KO in No. 189 was studied in PET-OMat-S (machine-learned potential), where its volume equals 18.9 Å³/atom. Experiment gives KO (Cmce) a volume of 19.10 Å³/atom (diffraction).
In8TeSSe6 in R3m was studied in HSE06@PBE, where its theoretical smallest direct gap equals 0.903 eV.
Within DFT (PBEsol), MoNbRu$_2$ in No. 123 is found to have an elastic constant C13 of 255.9 GPa, an elastic constant C33 of 343.1 GPa and an elastic constant C44 of 118.5 GPa.
Within PBE+D3(BJ), Ga4PAs2Sb in I-42m is found to have a formation energy of -0.28 eV/atom.
Within non-SCC DFTB (tight binding), w-BN in No. 186 (-3% [11$\bar{2}$0] uniaxial strain, lateral dimensions fixed) is found to have an energy relative to the unstrained cell of 13.60 meV/atom and a uniaxial stress, positive in tension of -23.93 GPa.
SnGe$_3$ in No. 122 was studied in PET-OMat-S (machine-learned potential), where its formation energy equals 0.03 eV/atom.
Within DFT (PBEsol), GaAlSb$_2$ in No. 46 is found to have a theoretical band gap of 0.35 eV.
NbAs in P63/mmc was studied in HSEsol, where its theoretical band gap equals 0.00 eV. Experiment gives NbAs (I41md) a band gap of 0 eV (metallic, no gap).